DFT results

Calculations on Ir2PtCoSi4 in Pm, no. 6 with DFT-PBEsol yield an atomic volume of 13.7 Å³ per atom.

Calculations on monoclinic silver monoxide with DFT-r2SCAN yield a lattice parameter a of 5.788 Å, a b of 3.524 Å, a c of 5.541 Å, a crystal density of 7.614 g/cm^3, an average nearest-neighbour interatomic distance of 2.055 Å and a lattice parameter β (conventional cell) of 107.0 deg. Experimentally, AgO (P21/c) has a density of 7.4 g/cm³ (pycnometer).

Calculations on PdV5 in C2/m, no. 12 with MEAM (force field) (remark: doubtful: it relaxed to a cell whose proportions differ from the given one's by over 8%) yield an atomic volume of 14.1 Å³ per atom.

With DFT-HSE06, we obtain for Ge3Si3C4 in Imm2, no. 44 (+2.25% [010]/[100] shear strain) a density of states N(E) averaged over approximately EF ± 0.2 eV of 0.077 states/eV per atom.

With DFT-HSE06, we obtain for sulphur in Pm-3m, no. 221 a density of states N(E) averaged over approximately EF ± 0.2 eV of 0.382 states/eV per atom.

Calculations on Ca3SiO in Imma, no. 74 with HSEsol yield a calculated direct band gap of 0.554 eV. As measured, Ca3SiO (Imma) has a band gap of 0.87 eV (powder, diffuse reflectance).

With DFT-r2SCAN, we obtain for Zn3Be3S4Te2 in P3m1, no. 156 (+1.5% biaxial strain parallel to (0001)) an atomic volume of 20.2 Å³ per atom.

Calculations on MnRbC3N3 in Fm-3m, no. 225 with SevenNet-0 (machine-learned potential) yield a lowest q = 0 optical phonon frequency ν_opt (minus sign if imaginary) of 24.26 1/cm.